Computed values

When niobium carbide in P-6m2, #187 (constrained to the NbN lattice) is calculated with GGA-PBE, the mean nearest-neighbour distance is 2.235 Å and the average C-site bond length (6 nearest neighbors) is 2.235 Å. When Pb<sub>2</sub>ZrHfO<sub>6</sub> in Pmm2, #25 is calculated with HSE06@PBE, the calculated band-gap energy is 3.22 eV. We ran MS2 on an isolated sheet of NbMoS<sub>4</sub> (in-plane strain: -2%, biaxial) and found that its density of electronic states g(E) within roughly 0.2 eV on either side of the Fermi level is 0.480 states/eV per atom. When LaMnRuSi<sub>2</sub> in I-4m2, #119 (+1.5% uniaxial deformation along [100]) is calculated with SevenNet-l3i5 (machine-learned potential), the ΔE vs. the undeformed cell is 1.349 meV/atom and the axial stress under uniaxial loading (tensile positive) is 1.647 GPa. We ran DFT-LDA on Ba<sub>2</sub>SrZr<sub>3</sub>O<sub>9</sub> in Cmmm, #65 and found that its electron band mass is 0.48 mₑ. When Mg<sub>4</sub>TiSiO<sub>8</sub> in P3m1, #156 is calculated with rigid-ion Morse (force field) (remark: without LO-TO splitting), the highest optical phonon frequency at Γ is 880 1/cm. When ordered Ga0.25In0.25Al0.5N in P4/mmm (under 8 GPa) is calculated with GGA-PBEsol, the a is 3.007 Å, the unit-cell parameter c is 8.435 Å, the volumetric mass density is 6.414 g/cm³, the mean nearest-neighbour distance is 2.022 Å, the shortest N–neighbor distance in the first coordination shell is 1.987 Å and the maximum distance from N to its first-shell neighbors is 2.230 Å. When Ba3Al2In2 in Immm is calculated with r²SCAN, the enthalpy of formation is -0.42 eV/atom. We ran GGA-PBEsol on perovskite-type rubidium niobate in Amm2, #38 and found that its enthalpy of formation is -2.58 eV/atom. We ran GGA-PBE on Ga<sub>3</sub>Zn in Pm-3m, #221 (constrained to the Au<sub>3</sub>Zn lattice) and found that its density of electronic states g(E) within roughly 0.2 eV on either side of the Fermi level is 0.330 states/eV per atom and its average Fermi velocity is 15.12 10⁵ m/s. When Cd2ZnS2Se in P3m1 (+1.2% uniaxial strain along [11-20]) is calculated with HSE06@PBE, the calculated band-gap energy is 1.88 eV. When Ti<sub>2</sub>ReMoS<sub>8</sub> in P3m1, #156 is calculated with r²SCAN (remark: doubtful: the run may have ended in a false, metastable or unconverged electronic or spin state), the max. atomic spin moment m<sub>s</sub> is 0.012 μ_B. We ran GGA-PBE on ordered Hf<sub>0.6</sub>Zr<sub>0.4</sub>N in R-3m, #166 (ε<sub>biax</sub> = -1.5% in the (0001) plane, all other strains zero) and found that its density of electronic states g(E) within roughly 0.2 eV on either side of the Fermi level is 0.325 states/eV per atom and its average in-plane stress (tensile positive) is -9.698 GPa. We ran GGA-PBE on Tm<sub>2</sub>FeSi<sub>2</sub> in C2/m, #12 and found that its V/N is 18.2 A^3/atom. We ran LAK on K<sub>4</sub>AgAuBi<sub>2</sub> in C2/m, #12 (-0.5% equibiaxial strain in (100)) and found that its calculated direct gap E<sub>g</sub>,dir is 1.330 eV. We ran GGA-PBE on BaMg<sub>2</sub>Pb<sub>2</sub> in P4/nmm, #129 and found that its calculated band-gap energy is 0.00 eV. When nickel is calculated with GGA-PBE (remark: doubtful), the V/N is 10.8 A^3/atom. In experiments on it, the volume is 10.94 Å³/atom (diffraction). When tetragonal strontium zirconate is calculated with vdW-DF, the relative energy vs. the Cmcm polymorph is 3.43 meV/atom. When Ca<sub>3</sub>SnI<sub>8</sub> in P3m1, #156 is calculated with optB88-vdW, the orientationally averaged effective hole mass (harmonic average) is 2.524 mₑ. When In<sub>2</sub>GaAlSe<sub>6</sub> in Cm, #8 is calculated with GGA-PBE, the enthalpy of formation is -0.55 eV/atom. When rutile SnO2 in P42/mnm (+1% biaxial strain in the (110) plane) is calculated with GGA-PBEsol (remark: without LO-TO splitting), the highest optical phonon frequency at Γ is 721 1/cm. When unstrained SnO2 (rutile (cassiterite), P42/mnm) is measured, the highest zone-centre phonon is 773 cm⁻¹ (Raman). When Yb<sub>3</sub>SnO in Pm-3m, #221 is calculated with GGA-PBEsol (remark: doubtful), the mean nearest-neighbour distance is 2.522 Å, the a is 4.658 Å and the average Yb-site bond length (2 nearest neighbors) is 2.329 Å. Measurements on it find a = 4.837 Å (diffraction). When K<sub>2</sub>TaNbO<sub>6</sub> in R3m, #160 (ε<sub>biax</sub> = +2.25% in the (0001) plane, all other strains zero) is calculated with PBE0@PBE, the calculated band-gap energy is 5.05 eV. In the lab, unstrained KTa0.5Nb0.5O3 (alloy) shows a band gap of 3.6 eV. When SrMn<sub>2</sub>Al<sub>2</sub>O<sub>7</sub> in C2/c, #15 is calculated with r²SCAN, the max. atomic spin moment m<sub>s</sub> is 3.710 μ_B. When NaSn<sub>3</sub> in Pm-3m, #221 is calculated with MACE-MPA-0 (machine-learned potential), the longitudinal wave velocity of the polycrystalline aggregate is 3.185 km/s, the v<sub>t</sub> (polycrystal) is 1.512 km/s and the Debye temperature from elastic wave velocities is 169.7 K. When WCr3N4 in P-6m2 is calculated with GGA-PBE (remark: doubtful), the volumetric mass density is 9.364 g/cm³, the mean nearest-neighbour distance is 2.061 Å, the a is 2.771 Å, the unit-cell parameter c is 10.55 Å and the average Cr-site bond length (6 nearest neighbors) is 2.060 Å. When an isolated sheet of mercuric iodide is calculated with PET-OMat-S+D3(BJ) (machine-learned potential) (remark: without LO-TO splitting), the highest optical phonon frequency at Γ is 134 1/cm. When TiSi<sub>3</sub>Ge<sub>4</sub> in P-43m, #215 is calculated with GFN1-xTB (tight binding), the shear modulus (VRH average) is 21.12 GPa, the isotropic Young's modulus in the Voigt–Reuss–Hill (VRH) scheme is 57.32 GPa, the elastic stiffness constant C<sub>11</sub> is 89.05 GPa, the elastic stiffness constant C<sub>12</sub> is 55.72 GPa and the elastic stiffness constant C<sub>44</sub> is 24.75 GPa. We ran PBE+D3(BJ) on Cu<sub>2</sub>PI in P-6m2, #187 (at 1.5 gigapascals) and found that its density of electronic states g(E) within roughly 0.4 eV on either side of the Fermi level is 0.378 states/eV per atom. When LuZrNbAl in Pmm2, #25 is calculated with GGA-PBE, the calculated band-gap energy is 0.00 eV. We ran PET-MAD-S 1.6 (machine-learned potential) on Ta2NbSi6 in C222 (-1.2% uniaxial strain along [010]) and found that its ΔE vs. the undeformed cell is 2.029 meV/atom and its axial stress under uniaxial loading (tensile positive) is -3.817 GPa. We ran GGA-PBEsol on GaAl11 in Amm2 and found that its enthalpy of formation is 0.01 eV/atom.